DFT results

When monoclinic SnGeSiO₆ [Cc, #9] is calculated with r²SCAN, the calculated band gap is 3.44 eV.
In experiments on VPO5 (Pnma), the volume is 11.87 Å³/atom (diffraction). When VPO5 [C2/m] is calculated with PET-OMat-S+D3(BJ) (machine-learned potential), the volume is 11.9 Å³/atom.
We ran GGA-PBEsol on trigonal WMo₂N₃ [P-3m1, #164] (+2% uniaxial strain along [0001]) and found that its calculated band gap is 0.00 eV.
When monoclinic Cd₆TeS₃Se₂ [Cm, #8] (-1% biaxial strain in the (001) plane) is calculated with GGA-PBE, the calculated smallest direct gap is 0.410 eV.
We ran GGA-PBE on tetragonal TiTaO₄ [P-4m2, #115] and found that its density of states within about 0.2 eV of the Fermi level is 0.693 states/eV per atom, its spin polarisation near the Fermi level is 83.68 % and its largest spin moment on one atom is 0.554 μB.
When tetragonal HfVNi₂ [P4/mmm, #123] is calculated with r²SCAN, the density of states at the Fermi level is 1.231 states/eV per atom and the mean Fermi velocity is 2.686 10⁵ m/s.
When cubic Ba₄TeSe₃ [Pm-3m, #221] is calculated with GW (G₀W₀@PBE), the calculated band gap is 2.92 eV.
When CuAu-ordered GaAlAs2 [P-4m2] is calculated with SCAN, the volume is 22.8 Å³/atom.
When hexagonal WNb₃S₈ [P-6m2, #187] is calculated with PBE+D3(BJ), the volume is 18.4 Å³/atom.
When monoclinic SeS [C2, #5] (C2 order with 100% unlike pairs) is calculated with PBEsol+D3, the formation energy is -0.03 eV/atom.
When rhombohedral InAl₃O₆ [R3, #146] is calculated with MACE-MPA-0+D3(BJ) (machine-learned potential), the elastic constant C44 is 106.2 GPa, the Poisson's ratio (Hill average) is 0.271, the longitudinal speed of sound in a polycrystal is 8.470 km/s, the transverse speed of sound in a polycrystal is 4.750 km/s and the elastic Debye temperature is 742.5 K.
We ran GGA-PBE on hexagonal NbC [P-6m2, #187] (on the lattice of NbN) and found that its density of states within about 0.2 eV of the Fermi level is 0.739 states/eV per atom and its mean Fermi velocity is 4.014 10⁵ m/s.
When monoclinic Pb₆S₃SeTe₂ [C2/m, #12] (+0.8% uniaxial strain along [100]) is calculated with GGA-PBE, the energy relative to the unstrained cell is 0.278 meV/atom and the uniaxial stress, positive in tension is 0.371 GPa.
When orthorhombic ZrTaNb₂N₄ [Pmm2, #25] (-1% biaxial strain in the (001) plane) is calculated with r²SCAN, the volume is 10.8 Å³/atom.
When an isolated sheet of Bi₂InSbTe₆ (+0.5% biaxial strain in its plane) is calculated with GGA-PBE (remark: doubtful), the ionization energy is 5.18 eV.
We ran MACE-MPA-0 (machine-learned potential) on W3MoC4 [Imm2] (+1.5% uniaxial strain along [100]) and found that its energy relative to the unstrained cell is 4.220 meV/atom and its uniaxial stress, positive in tension is 8.693 GPa.